HSE06 run on Al₂Ru₅Ta₂Ti (space group P4/mmm, #123) finished: average volume per atom = 14 Å³ per atom
TM run on WC-type NbN, at a pressure of 7.5 GPa finished: average volume per atom = 11 Å³ per atom; vs measured: NbN (P-6m2) at ambient pressure: volume 10.44 Å³/atom (diffraction)
Stillinger-Weber (force field) run on Cd₆S₅Se (space group P3m1, #156) finished: average volume per atom = 25 Å³ per atom
MS-PBEl run on AlNiGe (space group F-43m, #216), +1.6% uniaxial deformation along [110] finished: average volume per atom = 15 Å³ per atom
MACE-MPA-0 (machine-learned potential) run on Ga2Te5 (space group I4/m), +0.75% uniaxial strain along [100] finished: average volume per atom = 33 Å³ per atom
LDA run on MgYPdAg (space group F-43m) finished: average volume per atom = 19 Å³ per atom
SevenNet-l3i5+D3(BJ) (machine-learned potential) run on AsGaO₂S (space group P4mm, #99) finished: average volume per atom = 14 Å³ per atom
GFN1-xTB (tight binding) run on zinc-blende GaN, +3% (110) biaxial strain finished: average volume per atom = 13 Å³ per atom; vs measured: unstrained GaN (P63mc): volume 11.52 Å³/atom (diffraction)